Formula  Symmetry  System  Theory  Remark  Result  experiment
Mn3Cr3O8  #2  -  PBE+U  -  largest spin moment on one atom 4.560 μB  -
Si2CGe  #156  -0.8% (11-20) biaxial strain  DFT (PBE)  -  volume 15.3 Å³/atom  -
In5AsSb4  #160  in the unit cell of Ga5AsSb4  DFT (PBEsol)  -  mean distance to the nearest neighbour 2.596 Å; mean distance from the In site to its 4 nearest neighbours 2.613 Å  -
Ga3As2N  Cc  on the lattice of Ga3P2N  DFT (PBEsol)  -  mean distance to the nearest neighbour 2.078 Å; mean distance from the As site to its 4 nearest neighbours 2.373 Å  -
AlIn2As3  #119  -  PBE0@PBE  -  calculated band gap 1.55 eV  -
WZrS8  #89  -  PET-OMat-S (machine-learned potential)  -  energy of formation -0.53 eV/atom  -
Ba2TiSnO6  P4mm  on the lattice of Pb2TiSnO6  GW (G0W0 from PBE)  -  calculated band gap 2.72 eV  -
InZr2C MAX phase  -  +1% (0001) biaxial strain  r2SCAN meta-GGA  -  volume 18.7 Å³/atom  -
InScYN3  #156  -  DFT (PBEsol)  -  mean electron mass 0.47 m_e  -
AlGaPtPd  #99  -  SevenNet-l3i5 (machine-learned potential)  doubtful: it relaxed to a cell whose proportions differ from the given one's by over 8%  lowest optical phonon at the zone centre (negative if imaginary) 43.05 cm⁻¹  -
ScYN2  #74  -  PET-OMat-S (machine-learned potential)  -  transverse speed of sound in a polycrystal 5.034 km/s; elastic Debye temperature 700.3 K  -
Al4NPAs2  #8  -3% (001) biaxial strain  GFN1-xTB (tight binding)  -  energy relative to the unstrained cell 12.37 meV/atom; mean in-plane stress, positive in tension -3.554 GPa  -
NbYN2S  #187  uniaxial ε_[0001] = +1%, ε⊥ = 0  DFT (PBE)  -  energy relative to the unstrained cell 0.897 meV/atom; uniaxial stress, positive in tension 2.113 GPa  -
Bi2AlIn  #38  -  DFT (PBEsol)  -  transverse speed of sound in a polycrystal 1.705 km/s; elastic Debye temperature 188.3 K  -
SnC7  #215  -  r2SCAN meta-GGA  -  Poisson's ratio (Hill average) 0.206; Vickers hardness (empirical estimate) 30.57 GPa; longitudinal speed of sound in a polycrystal 10.25 km/s; transverse speed of sound in a polycrystal 6.236 km/s; elastic Debye temperature 1022 K  -
Hf3SnO8  #156  +1.5% (0001) biaxial strain  SCAN  doubtful  hole mass (harmonic mean over directions) 1.786 m_e  -
Ga2Zn3Pt3  #25  -  DFT (PBE)  -  density of states within about 0.2 eV of the Fermi level 0.420 states/eV per atom  -
NbRuO4  #65  -  PET-OMat-S (machine-learned potential)  -  lowest optical phonon at the zone centre (negative if imaginary) -94.37 cm⁻¹  -
Zn6PAs3  R-3m  -  SevenNet-0 (machine-learned potential)  -  bulk modulus 62 GPa  -
wurtzite aluminum antimonide  #186  relaxed from Cmc2_1  r2SCAN meta-GGA  -  energy of formation -0.25 eV/atom  AlSb (F-43m): formation enthalpy = -50.2 kJ/mol
Nb5C2N3  #166  -1.2% (0001) biaxial strain  DFT (PBEsol)  -  lattice constant a 3.075 Å; lattice constant c 38.83 Å; density 8.312 g/cm³; mean distance to the nearest neighbour 2.179 Å; shortest distance from C to its first shell of neighbours 2.159 Å; longest distance from C to its first shell of neighbours 2.163 Å  -
BiZnPbCl  #187  +1% (0001) biaxial strain  rev-vdW-DF2  -  volume 28.2 Å³/atom  -
MgZnO2  P3m1  -  DFT (PBEsol)  doubtful: it includes the strain energy of another functional's geometry  energy relative to the Pmc21 structure 1.96 meV/atom  -
FeNi3  #139  -1.2% (001) biaxial strain  EAM (force field)  -  volume 10.4 Å³/atom  unstrained FeNi3 (Pm-3m): volume = 11.14 Å³/atom (diffraction)